Within r2SCAN+rVV10, Ni(NH3)2Br2 [C2/m] is found to have a formation energy of -0.6 eV/atom. ordered MnAs0.5P0.5 [No. 59] was studied in r²SCAN, where its magnetic moment equals 0.0 μB/atom. LiAsO3 [Fddd] was studied in r2SCANh, where its formation energy equals -1.7 eV/atom. CsF7Mo2 [No. 125] was studied in r²SCAN, where its volume equals 17 Å³/atom. Within r²SCAN, Sr2CrRuO6 [P63mc] is found to have a computed band gap of 0.7 eV. Within HSE06, I6PtRa [No. 216] is found to have a computed band gap of 0.8 eV. Within r2SCAN+rVV10, Mn2NaSbTe [No. 1] is found to have a computed band gap of 0.8 eV. Within HSE06, GeO2 (germanium(IV) oxide) [No. 12] is found to have a volume of 11 Å³/atom. Experimentally, GeO2 (P42/mnm) has a volume of 9.20 Å³/atom (diffraction). Within r2SCAN+U, KFeO2 (potassium monoferrite) [No. 61] is found to have a largest atomic moment of 3.68 μB, a magnetisation of 0.00 T and a lead of parallel spins over the best other order of -312 meV per magnetic atom. As measured, it has an ordered moment of 3.91 μB (for Fe, neutron powder diffraction). Within r²SCAN, B3ReU [No. 194] is found to have a bulk modulus of 253 GPa. Within r²SCAN, F6Rb2S [No. 12] is found to have a magnetic moment of 0.0 μB/atom. Mg3TeS2 [Cmc21] was studied in r²SCAN, where its formation energy equals -1.4 eV/atom.